According to DD-PBE0, InGa2P2Sb (space group Imm2) (-2.25% uniaxial strain along [010], other dimensions held) has a computed lowest direct bandgap of 0.706 eV.

According to HSE06, orthorhombic Cr2Mn (space group #63) (-1.6% equibiaxial strain in (010)) has a V/N of 10.7 A^3/atom.

At the SevenNet-0 (machine-learned potential) level, orthorhombic Hf3PbO8 (space group #71) ((001) biaxial strain, ε∥ = -3%, ε⊥ = 0) shows a total energy per atom referenced to zero strain of 38.85 meV atom⁻¹ and a mean in-plane stress σ∥ (positive = tensile) of -17.30 GPa.

According to r2SCAN+rVV10, tetragonal TiCu2Sn (space group #123) has an average DOS within approximately ±0.2 eV of the Fermi level of 0.678 states/eV per atom and a Fermi velocity averaged over the Fermi surface of 3.511 10⁵ m/s.

According to r2SCAN, chalcopyrite ZnGeP2 (+2.4% equibiaxial strain in (001)) has an εzz (z normal to the (001) plane) of -2.120 %.

According to r2SCAN, tetragonal KMnSe2 (space group #119) (at the lattice parameters of KMnTe2) (remark: doubtful: it relaxed to a cell whose proportions differ from the given one's by over 8%) has an average DOS within approximately ±0.2 eV of the Fermi level of 0.510 states/eV per atom, a Fermi velocity averaged over the Fermi surface of 2.842 10⁵ m/s, a spin polarization near the Fermi level of 100 % and a highest spin magnetic moment among all atomic sites of 4.260 Bohr magnetons.

At the HSE06 level, rock-salt InN (-3% [110] uniaxial strain) shows a V/N of 12.3 A^3/atom. Measurements on unstrained InN (P63mc) find a volume of 15.39 Å³/atom (diffraction).

At the SevenNet-0 (machine-learned potential) level, tetragonal Ca3LaFe4C4 (space group #107) (-0.5% equibiaxial strain in (100)) (remark: without LO-TO splitting) shows a highest Γ-point phonon frequency of 479 cm^-1.

At the PBEsol level, trigonal Al2NP (space group #156) (-0.8% equibiaxial strain in (11-20)) shows a total energy per atom referenced to zero strain of 1.154 meV atom⁻¹ and a mean in-plane stress σ∥ (positive = tensile) of -1.669 GPa.

According to PBEsol, tetragonal SrFeGe (space group #129) (remark: not the ground state) has a crystallographic density Dx of 5.276 g/cc, a mean nearest-neighbour (NN) spacing of 2.616 Å, a length of lattice vector a of 3.879 Å, a cell length c of 9.039 Å and an average distance from the Fe site to its 4 nearest neighbors of 2.375 Å.

According to HSE06, monoclinic Be2Sn2P3As (space group #5) has a computed lowest direct bandgap of 1.599 eV.

According to PET-OMat-S (machine-learned potential), monoclinic BaSrLa2Zn4Si4 (space group #12) has a V/N of 24.2 A^3/atom.

At the PET-OMAD-S (machine-learned potential) level, tetragonal Sr2PtH4 (space group #139) shows a c44 of 19.73 GPa, a Poisson's ratio (Voigt–Reuss–Hill average) of 0.254, a polycrystalline longitudinal sound velocity of 3.540 km/s, a speed of sound (shear waves, polycrystal) of 2.034 km/s and a θD from the mean sound velocity of 278.5 K.

According to mTASK, Sr4CaTe5 (space group I4/mmm) has a computed energy gap of 3.42 eV.

According to r2SCAN, Ta2Ti2GeSi (space group P4mm) has a lowest ω_opt(Γ) (< 0 if imaginary) of 75.90 cm^-1.

According to PBEsol, tetragonal YTiC (space group #129) has a V/N of 17.1 A^3/atom.

According to PBEsol+D3(BJ), monoclinic NaAl2S3I (space group #8) (-2.25% equibiaxial strain in (001)) has a computed energy gap of 2.33 eV.

According to r2SCAN, cubic Ca3InN (space group #221) has a crystallographic density Dx of 3.464 g/cc, a mean nearest-neighbour (NN) spacing of 2.666 Å, a length of lattice vector a of 4.924 Å and an average distance from the In site to its 12 nearest neighbors of 3.482 Å. In experiments on it, a = 4.986 Å (cubic).

According to HSE06, B2 AuMg (space group Pm-3m) (+2.25% biaxial strain in the (001) plane, other dimensions held) has a lowest ω_opt(Γ) (< 0 if imaginary) of 175.2 cm^-1.

At the PBEsol level, monoclinic MgCu2GeSeTe3 (space group #8) shows a shear modulus (VRH average) of 20.30 GPa, a Young's modulus E in the Hill approximation of 54.14 GPa, a Poisson's ratio (Voigt–Reuss–Hill average) of 0.333, a polycrystalline longitudinal sound velocity of 3.877 km/s, a speed of sound (shear waves, polycrystal) of 1.939 km/s and a θD from the mean sound velocity of 217.6 K.

According to HSE06+D3(BJ), rhombohedral TiTe2 (space group #166) has a V/N of 25.4 A^3/atom. Experiment gives TiTe2 (P-3m1) a volume of 26.76 Å³/atom (diffraction).

At the r2SCAN level, monoclinic AlIn3Si2S2 (space group #5) shows a mean Al–neighbor distance (4 nearest neighbors) of 2.398 Å and a mean In–neighbor distance (4 nearest neighbors) of 2.616 Å.

According to r2SCAN, Zr2TiPt3GeSi2 (space group Imm2) has a hole effective mass (harmonic mean over directions) of 0.507 m0, a highest zone-center phonon frequency of the computed cell of 336.8 cm^-1 and a mixing energy relative to Ti3Pt3GeSi2 and Zr3Pt3GeSi2 in the Imm2 structure of 8.981 meV atom⁻¹.

According to HSE06, tetragonal MgSe (space group #136) (external pressure of 3 GPa) has a dilatation ΔV/V of -6.032 %.

At the evGW@r2SCAN level, tetragonal BeZn2CdSe4 (space group #111) shows a computed lowest direct bandgap of 3.037 eV.

At the r2SCAN level, trigonal CsRb3K2As2 (space group #156) (external pressure of 2 GPa) shows a lowest ω_opt(Γ) (< 0 if imaginary) of 40.05 cm^-1.

According to r2SCAN, tetragonal Cs2PbCl2At2 (space group #139) (-2% [110] uniaxial strain) has a length of lattice vector a of 5.704 Å, a cell length c of 19.50 Å, a crystallographic density Dx of 5.048 g/cc, a mean nearest-neighbour (NN) spacing of 3.240 Å, a shortest At nearest-neighbour distance of 3.296 Å and a largest At–ligand distance in the first coordination shell of 3.296 Å.

At the PBEsol level, orthorhombic MgNiAl2 (space group #63) shows an average DOS within approximately ±0.2 eV of the Fermi level of 0.356 states/eV per atom, a shear modulus (VRH average) of 46.52 GPa, a Young's modulus E in the Hill approximation of 119.7 GPa, a Poisson's ratio (Voigt–Reuss–Hill average) of 0.286, a polycrystalline longitudinal sound velocity of 6.506 km/s and a speed of sound (shear waves, polycrystal) of 3.560 km/s.

At the PBEsol level, tetragonal Ti5Ru (space group #123) shows a K0 of 139 GPa.

According to HSE06, full-Heusler Ba2AuSb (+1.5% equibiaxial strain in (001)) has a computed energy gap of 0.94 eV.

According to HSE06, orthorhombic Ca2Pd2Ag (space group #71) has an average DOS within approximately ±0.2 eV of the Fermi level of 0.263 states/eV per atom.

According to r2SCAN, rhombohedral TlS3Cl (space group #160) has a crystallographic density Dx of 3.702 g/cc, a mean nearest-neighbour (NN) spacing of 2.381 Å, a length of lattice vector a of 7.422 Å, a cell length c of 9.479 Å and an average first-shell bond length around the S site of 2.090 Å.